DFT results

Task: estimate the r2SCAN result for AlGaTe3 [Cc].
Answer: calculated band gap Eg 0.8 eV

Q: What does HSE06 give for La3TaO7 [Cmcm] (on the lattice of Y3TaO7)?
A: The calculated band gap Eg is 5.3 eV.
Measurements on unstrained La3TaO7 (orthorhombic weberite, Cmcm) find a band gap of 4.6 eV.

Q: What does HSE06 give for hexagonal Sc3Co [#194] (using the Sc3Sn cell parameters)?
A: The calculated band gap Eg is 0.0 eV.

Task: estimate the HSE06 result for BaSr2CaO4 [P4/mmm].
Answer: calculated band gap Eg 3.9 eV

Task: estimate the evGW0@r²SCAN result for CsYIn2Br6 [R3].
Answer: calculated band gap Eg 5.3 eV

Q: What does HSE03 give for NaSbTe2 [R3m]?
A: The calculated band gap Eg is 0.8 eV.
As measured, NaSbTe2 (alloy, Fm-3m) has a band gap of 0.47 eV.

Q: What does PBEsol give for rhombohedral CsLaIn2I6 [#146] (biaxially strained by +1.6% in the (0001) plane, cell otherwise fixed)?
A: The calculated band gap Eg is 2.1 eV.

Task: estimate the optPBE-vdW result for orthorhombic Sc2OS2 [#36].
Answer: calculated band gap Eg 1.8 eV

Q: What does HSEsol give for orthorhombic CsMg2Hg2As3 [#47]?
A: The calculated band gap Eg is 0.6 eV.

Task: estimate the PBEsol+D3 result for cubic Rb2PbZnF6 [#225] (using the Rb2CdZnF6 cell parameters).
Answer: calculated band gap Eg 3.7 eV

Task: estimate the RS-DDH result for MgZnSe2 [R3m] (-3.6% biaxial strain in the (0001) plane).
Answer: calculated band gap Eg 2.9 eV

Task: estimate the HSE06 result for Cd2SnO4 [Pbam].
Answer: calculated band gap Eg 2.1 eV

Task: estimate the HSE06 result for trigonal AgLi2LaP2 [#164] (uniaxial [0001] strain of -3%) (remark: doubtful: the k-points may have missed a band edge, or a crossing of bands).
Answer: calculated band gap Eg 0.8 eV

Q: What does r²SCANh+SOC give for trigonal Ti2CN4 [#164]?
A: The calculated band gap Eg is 1.8 eV.

Q: What does HSE06 give for monoclinic Bi2S3 [#11] (using the Bi2Se3 cell parameters)?
A: The calculated band gap Eg is 1.8 eV.
In the lab, unstrained Bi2S3 (Pnma) shows a band gap of 1.3 eV (direct).

Q: What does mBJ give for tetragonal LuScAs2O8 [#119]?
A: The calculated band gap Eg is 5.2 eV.